Calculated properties

alpha-KrF2 (space group I4/mmm), at 4 GPa by HSE06+D3 → unit cell dimension a 3.887 angstrom, lattice constant c 6.375 angstrom, crystallographic density D$_{x}$ 4.200 g/cc, mean nearest-neighbour (NN) spacing 1.871 angstrom, shortest Kr–X distance (X in the first shell) 1.871 angstrom, longest Kr–X distance (X = first-shell neighbor) 1.871 angstrom [experiment: KrF2 (I4/mmm) at ambient pressure: a = 4.179, c = 6.489 Å (single crystal, 148 K, single-crystal X-ray diffraction); KrF2 (solid) at ambient pressure: density 3.24 g/cm³ (tetragonal, calculated from lattice constants, X-ray)]
indium nitride InN by r²SCAN → unit cell dimension a 3.548 angstrom, lattice constant c 5.722 angstrom, crystallographic density D$_{x}$ 6.861 g/cc, mean nearest-neighbour (NN) spacing 2.161 angstrom, shortest N–X distance (X in the first shell) 2.161 angstrom, longest N–X distance (X = first-shell neighbor) 2.171 angstrom [experiment: a = 3.54, c = 5.704 Å (hexagonal), density 6.81 g/cm³ (298 K)]
Mn (space group R$\bar{3}$m, No. 166), ε$_{biax}$ = -1% in the (0001) plane by r²SCAN → unit cell dimension a 2.433 angstrom, lattice constant c 18.04 angstrom, crystallographic density D$_{x}$ 8.879 g/cc, mean nearest-neighbour (NN) spacing 2.433 angstrom, shortest Mn–X distance (X in the first shell) 2.433 angstrom, longest Mn–X distance (X = first-shell neighbor) 2.451 angstrom [experiment: unstrained Mn (I-43m): density 7.3 g/cm³ (near STP)]
zincblende SiGe (space group F$\bar{4}$3m, No. 216) by r²SCAN → unit cell dimension a 5.544 angstrom, crystallographic density D$_{x}$ 3.927 g/cc, mean nearest-neighbour (NN) spacing 2.400 angstrom, shortest interatomic distance involving Si 2.400 angstrom
aluminum boride AlB$_{2}$ (space group P6/mmm, No. 191) by r²SCAN → unit cell dimension a 2.994 angstrom, lattice constant c 3.268 angstrom, crystallographic density D$_{x}$ 3.182 g/cc, mean nearest-neighbour (NN) spacing 1.945 angstrom, average distance between Al and its 12 nearest neighbours 2.378 angstrom [experiment: a = 3.005, c = 3.253 Å (X-ray powder diffraction), density 3.19 g/cm³ (298 K)]
HRhS$_{2}$ (space group Pmn2$_{1}$, No. 31) by HSE06+D3 → unit cell dimension a 3.525 angstrom, b-axis lattice constant 7.804 angstrom, lattice constant c 4.589 angstrom, crystallographic density D$_{x}$ 4.420 g/cc, mean nearest-neighbour (NN) spacing 1.841 angstrom, shortest Rh–X distance (X in the first shell) 2.341 angstrom
molybdenum sulfide MoS$_{2}$ (space group R$\bar{3}$m, No. 166) by r2SCAN+rVV10 → unit cell dimension a 3.191 angstrom, lattice constant c 18.24 angstrom, crystallographic density D$_{x}$ 4.957 g/cc, mean nearest-neighbour (NN) spacing 2.419 angstrom, average distance between Mo and its 6 nearest neighbours 2.419 angstrom [experiment: MoS2 (hexagonal, molybdenite, P63/mmc): density 5.06 g/cm³ (288 K)]
chalcopyrite CuBS$_{2}$ by r²SCAN → unit cell dimension a 4.987 angstrom, lattice constant c 9.043 angstrom, crystallographic density D$_{x}$ 4.089 g/cc, mean nearest-neighbour (NN) spacing 2.027 angstrom, shortest Cu–X distance (X in the first shell) 2.262 angstrom, longest Cu–X distance (X = first-shell neighbor) 2.262 angstrom [experiment: a = 5.044, c = 8.947 Å (powder X-ray diffraction)]
BiSbSeTe$_{2}$ (space group P2/m, No. 10) by r2SCAN+D3(BJ) → unit cell dimension a 7.372 angstrom, b-axis lattice constant 4.246 angstrom, lattice constant c 10.51 angstrom, crystallographic density D$_{x}$ 6.903 g/cc, mean nearest-neighbour (NN) spacing 2.999 angstrom, lattice parameter β (conventional cell) 103.6 degrees
ScNi4Cu (space group F-43m), at 4 GPa by r²SCAN → unit cell dimension a 6.597 angstrom, crystallographic density D$_{x}$ 7.943 g/cc, mean nearest-neighbour (NN) spacing 2.457 angstrom, shortest Ni–X distance (X in the first shell) 2.318 angstrom, longest Ni–X distance (X = first-shell neighbor) 2.346 angstrom, relative volume change -2.159 %
zinc lead phosphide ZnPbP$_{2}$ (space group I$\bar{4}$2d, No. 122), ε$_{biax}$ = +1% in the (001) plane by r²SCAN → unit cell dimension a 5.797 angstrom, lattice constant c 11.48 angstrom, crystallographic density D$_{x}$ 5.760 g/cc, mean nearest-neighbour (NN) spacing 2.448 angstrom, shortest Pb–X distance (X in the first shell) 2.627 angstrom, longest Pb–X distance (X = first-shell neighbor) 2.627 angstrom
Sn7GeAs8Se8 (space group P2) by r2SCAN+D3(BJ) → unit cell dimension a 5.352 angstrom, b-axis lattice constant 11.95 angstrom, lattice constant c 10.83 angstrom, crystallographic density D$_{x}$ 5.117 g/cc, mean nearest-neighbour (NN) spacing 2.490 angstrom, lattice parameter β (conventional cell) 90.00 degrees
CuO (space group P42/mmc) by r²SCAN → unit cell dimension a 2.893 angstrom, lattice constant c 5.126 angstrom, crystallographic density D$_{x}$ 6.156 g/cc, mean nearest-neighbour (NN) spacing 1.933 angstrom, shortest O–X distance (X in the first shell) 1.933 angstrom, longest O–X distance (X = first-shell neighbor) 1.933 angstrom [experiment: CuO (monoclinic, C2/c): density 6.4 g/cm³ (298 K)]
Ga3NPSb (space group P3m1) by r²SCAN → unit cell dimension a 3.785 angstrom, lattice constant c 9.555 angstrom, crystallographic density D$_{x}$ 5.265 g/cc, mean nearest-neighbour (NN) spacing 2.214 angstrom, shortest Ga–X distance (X in the first shell) 1.948 angstrom, longest Ga–X distance (X = first-shell neighbor) 2.533 angstrom
Cs2KRbAu2P2 (space group Pm), at 2 GPa by HSE06 → unit cell dimension a 6.241 angstrom, b-axis lattice constant 6.240 angstrom, lattice constant c 6.549 angstrom, crystallographic density D$_{x}$ 5.786 g/cc, mean nearest-neighbour (NN) spacing 2.918 angstrom, shortest P–X distance (X in the first shell) 2.396 angstrom
intermetallic Ir$_{5}$Pt (space group Cmmm, No. 65), ε$_{biax}$ = +1% in the (001) plane by r²SCAN → unit cell dimension a 3.894 angstrom, b-axis lattice constant 11.73 angstrom, lattice constant c 3.823 angstrom, crystallographic density D$_{x}$ 22.00 g/cc, mean nearest-neighbour (NN) spacing 2.696 angstrom, shortest Ir–X distance (X in the first shell) 2.680 angstrom
Zr2Si (space group I4/mcm), -0.8% biaxial strain in the (001) plane by r²SCAN → unit cell dimension a 6.575 angstrom, lattice constant c 5.324 angstrom, crystallographic density D$_{x}$ 6.075 g/cc, mean nearest-neighbour (NN) spacing 2.763 angstrom, shortest Si–X distance (X in the first shell) 2.662 angstrom, longest Si–X distance (X = first-shell neighbor) 2.814 angstrom [experiment: unstrained Zr2Si (CuAl2 type, I4/mcm): a = 6.568 Å; unstrained Zr2Si (tetragonal, I4/mcm): density 5.99 g/cm³ (theoretical density)]
strontium sulfide SrS (space group R3m, No. 160) by r²SCAN → unit cell dimension a 4.190 angstrom, lattice constant c 21.96 angstrom, crystallographic density D$_{x}$ 3.572 g/cc, mean nearest-neighbour (NN) spacing 3.016 angstrom [experiment: SrS (NaCl type, Fm-3m): density 3.7 g/cm³]
magnesium calcium fluoride MgCa$_{2}$F$_{6}$ (space group P$\bar{3}$1m, No. 162) by r²SCAN → unit cell dimension a 5.624 angstrom, lattice constant c 4.405 angstrom, crystallographic density D$_{x}$ 3.007 g/cc, mean nearest-neighbour (NN) spacing 2.083 angstrom, shortest F–X distance (X in the first shell) 2.033 angstrom, longest F–X distance (X = first-shell neighbor) 2.255 angstrom
AuGeAs$_{2}$ (space group C2/m, No. 12), ε$_{biax}$ = +1.5% in the (010) plane by PBEsol → unit cell dimension a 11.38 angstrom, b-axis lattice constant 3.637 angstrom, lattice constant c 4.060 angstrom, crystallographic density D$_{x}$ 8.783 g/cc, mean nearest-neighbour (NN) spacing 2.560 angstrom, shortest Ge–X distance (X in the first shell) 2.725 angstrom
Ga$_{2}$NP (space group Pmn2$_{1}$, No. 31) by r²SCAN → unit cell dimension a 3.493 angstrom, b-axis lattice constant 6.158 angstrom, lattice constant c 5.719 angstrom, crystallographic density D$_{x}$ 4.979 g/cc, mean nearest-neighbour (NN) spacing 2.058 angstrom
mercury thallium lead bromide HgTl$_{2}$PbBr$_{4}$ (space group C2/m, No. 12), ε$_{biax}$ = -0.75% in the (010) plane by r²SCAN → unit cell dimension a 13.76 angstrom, b-axis lattice constant 4.566 angstrom, lattice constant c 9.389 angstrom, crystallographic density D$_{x}$ 6.877 g/cc, mean nearest-neighbour (NN) spacing 3.127 angstrom, shortest Tl–X distance (X in the first shell) 3.202 angstrom
calcite-type ScBO$_{3}$ by PBEsol → unit cell dimension a 4.765 angstrom, lattice constant c 15.22 angstrom, crystallographic density D$_{x}$ 3.455 g/cc, mean nearest-neighbour (NN) spacing 1.531 angstrom [experiment: a = 4.76, c = 15.3 Å (G0_1 type), density 3.45 g/cm³ (calcite type)]
intermetallic Ta$_{3}$PdZn$_{2}$ (space group P4/mmm, No. 123) by r²SCAN → unit cell dimension a 3.429 angstrom, lattice constant c 8.208 angstrom, crystallographic density D$_{x}$ 13.42 g/cc, mean nearest-neighbour (NN) spacing 2.731 angstrom, average distance between Ta and its 8 nearest neighbours 2.771 angstrom